First-principles data

Task: estimate the vdW-DF3-opt2 result for IrPt3 (space group Cmmm).
Answer: DOS within ~0.2 eV of E_F 1.611 states/eV per atom and mean Fermi speed 3.409 10⁵ m/s

Q: What does PET-MAD-S 1.6 (machine-learned potential) give for Mg8SeSTe6 (space group Pm)?
A: The ΔH_f is -1.19 eV per atom.

Q: What does PBEsol give for TmLa2O4I (space group P4/mmm)?
A: The average volume per atom is 19.1 Å^3/atom.

Task: estimate the PET-OMAD-S (machine-learned potential) result for LaCo2Ge2 (space group I4/mmm).
Answer: average volume per atom 16.5 Å^3/atom

Task: estimate the r2SCAN result for TiW4 (space group P-1).
Answer: calculated E_gap 0.00 eV

Q: What does PBEsol give for orthorhombic barium disilicide (space group Pnma) (+1.5% strain along [001], no Poisson relaxation) (remark: without LO-TO splitting)?
A: The top zone-centre optical mode is 484 cm⁻¹.
In the lab, BaSi2 (orthorhombic, Pnma) shows a highest zone-centre phonon of 486 cm⁻¹ (film, Raman microscopy).

Task: estimate the r2SCAN+rVV10 result for Re3Se4Te2 (space group P-3m1).
Answer: DOS within ~0.2 eV of E_F 0.797 states/eV per atom

Task: estimate the MACE-MPA-0 (machine-learned potential) result for HfIrRhIn (space group I-4m2).
Answer: elastic modulus C44 100.5 GPa, polycrystalline Poisson's ratio ν (Hill average) 0.341, longitudinal wave velocity of the polycrystalline aggregate 4.424 km s⁻¹, speed of sound (shear waves, polycrystal) 2.171 km s⁻¹ and θ_D from elastic constants 282.4 K

Task: estimate the r2SCAN+D3(BJ) result for VNICl3 (space group P-1).
Answer: calculated E_gap 1.31 eV

Task: estimate the HSE06 result for Cr2S3 (space group R-3c).
Answer: calculated E_gap 1.45 eV
Experiment gives Cr2S3 (phase not stated) a band gap of 0.9 eV (n-type).

Q: What does r2SCAN give for Zn2HfO4 (space group Imma)?
A: The m_e* is 0.32 m0.

Task: estimate the PBEsol result for V3AgCu (space group I4mm).
Answer: calculated E_gap 0.00 eV

Task: estimate the r2SCAN+D3(BJ) result for Fe2Ta2TeSe5 (space group Pm) (remark: not the ground state).
Answer: mean Te–neighbor distance (3 nearest neighbors) 2.710 angstrom and mean Se–neighbor distance (3 nearest neighbors) 2.541 angstrom

Task: estimate the r2SCAN result for Cd2Zn2S3Se (space group P3m1).
Answer: harmonic mean of the directional hole effective masses 0.426 m0

Task: estimate the r2SCAN+rVV10 result for Ti2PtS2Se4 (space group P3m1) (constrained to the Sn2PtS2Se4 lattice) (remark: without LO-TO splitting).
Answer: top zone-centre optical mode 311 cm⁻¹

Q: What does PBEsol give for WCu4Al (space group Cmmm)?
A: The ΔH_f is 0.12 eV per atom.

Task: estimate the PBEsol+DMFT result for Ta2NbAu (space group P4/mmm).
Answer: largest lasting magnetic moment of any d shell in the paramagnetic regime 0.088 Bohr magnetons, largest equal-time local magnetic moment of any d shell 1.692 Bohr magnetons and ratio of the quasiparticle effective mass to the band mass 1.017

Task: estimate the BLYP result for body-centered cubic vanadium (uniaxial [111] strain of -0.75%) (remark: doubtful: the average over energy may be far from the value at the Fermi level itself, and can even change the other way).
Answer: DOS within ~0.2 eV of E_F 1.923 states/eV per atom

Q: What does r2SCAN+D3(BJ)-ATM give for Rb3Sc3TeSe5 (space group Cm)?
A: The average volume per atom is 28.2 Å^3/atom.

Q: What does LDA give for Mg2YNi2 (space group I4/mmm)?
A: The DOS within ~0.2 eV of E_F is 0.617 states/eV per atom.

Task: estimate the LDA result for GeSi11 (space group Pmm2).
Answer: min. optical phonon freq. at Γ (imag. as negative) 90.93 cm⁻¹

Q: What does r2SCAN give for YAgSSe (space group Cmm2)?
A: The mean clamped-ion dielectric constant is 7.455 and the directionally averaged long-wavelength refractive index is 2.731.

Task: estimate the HSE06 result for BaCu2HfS4 (space group I222) (uniaxial [100] strain of +2.4%).
Answer: calculated E_gap 2.29 eV

Task: estimate the DD-r2SCANH result for orthorhombic lanthanum yttrium oxide (space group Pnma) (ε_biax = -1.2% in the (001) plane).
Answer: calculated E_gap 7.29 eV

Q: What does PBEsol give for YIn2Ga2N5 (space group Imm2)?
A: The harmonic mean of the directional hole effective masses is 0.560 m0, the shear modulus (VRH average) is 44.62 GPa, the isotropic Young's modulus in the Voigt–Reuss–Hill (VRH) scheme is 121.5 GPa, the polycrystalline Poisson's ratio ν (Hill average) is 0.361 and the longitudinal wave velocity of the polycrystalline aggregate is 5.756 km s⁻¹.

Q: What does PBEsol give for Zn4Si3GeN8 (space group P1)?
A: The m_e* is 0.29 m0.

Task: estimate the MACE-MPA-0 (machine-learned potential) result for Zr4NiCu (space group I422).
Answer: average volume per atom 19.0 Å^3/atom

Q: What does r2SCAN give for SrRuO3 (space group I4/mcm)?
A: The average volume per atom is 12.1 Å^3/atom.
Experiment gives SrRuO3 (Pnma) a volume of 12.08 Å³/atom (diffraction).

Q: What does r2SCAN give for delta′-dititanium nitride (space group I4_1/amd) (-3% biaxial strain in (100), no Poisson relaxation)?
A: The min. optical phonon freq. at Γ (imag. as negative) is 229.1 cm⁻¹.

Task: estimate the HSE06 result for CsKTlTaSe4 (space group I222).
Answer: ΔH_f -1.07 eV per atom

Task: estimate the Stillinger-Weber (force field) result for Hg4S2SeTe (space group R3m).
Answer: min. optical phonon freq. at Γ (imag. as negative) 30.70 cm⁻¹

Q: What does r2SCAN+D3(BJ) give for KC2S2 (space group I4/mmm)?
A: The static dielectric constant κ is 5.6.